Calculated properties

Compound; Symmetry; experimental value; Method; Mean atomic volume [Å3/atom]
Ni₄CaGe; Cmmm; -; DFT-r2SCAN; 13.8
GdAuSn; P63mc; -; DFT-r2SCAN; 23.9
Pt₂Ag₃LiO₆; C2/m; -; DFT-r2SCAN; 12.6
Co₂Sr₂O₅; P4/mmm; Co2Sr2O5 (Ima2): volume = 13.36 Å³/atom (diffraction); r²SCAN+U; 12.5
LaWO4F; C2/m; -; DFT-r2SCAN; 18.8
Sr3Cu2Ga4; C2/m; -; DFT-r2SCAN; 24.5
MnCu₃Li₄O₈; R-3m; -; r²SCAN+U; 8.6
V₂Ti₂GeSi; P4mm; -; DFT-r2SCAN; 14.7
SnGe₂Br₆; P-3m1; -; r²SCAN+rVV10; 30.7
CuCaAs; P6₃/mmc; -; DFT-r2SCAN; 19.8
CsAcSe₂O₈; P-3; -; DFT-r2SCAN; 21.2
US₂Cl₂; C2/m; -; r²SCAN+rVV10; 26.6
Bi₂Ag₃KRb₂; R-3m; -; r²SCAN+rVV10; 33.2
Sn₂UTl₃Se₆; C2/m; -; r²SCAN+rVV10; 29.3
RbKSc2S4; P-6m2; -; DFT-r2SCAN; 23.7
Ca3Pd12Bi; P4/mmm; -; DFT-r2SCAN; 17.1
In₃AgCa₄; P4/mmm; -; DFT-r2SCAN; 27.5
Y5Sc5Sn6; Amm2; -; DFT-r2SCAN; 25.8
Rb3CeBi2Te6; C2/m; -; r²SCAN+rVV10; 38.8
As₂TeSe₂; C2/m; -; r²SCAN+rVV10; 26.1
Al₃Mo; C2/m; Al3Mo (Cm): volume = 15.11 Å³/atom (diffraction); DFT-r2SCAN; 15.0
FeLaSi₂; Pnma; -; DFT-r2SCAN; 18.7
Ir₂Nb₂GeSi; Pm; -; DFT-r2SCAN; 17.6
ReSrH₉; P6₃/mmc; -; DFT-r2SCAN; 9.1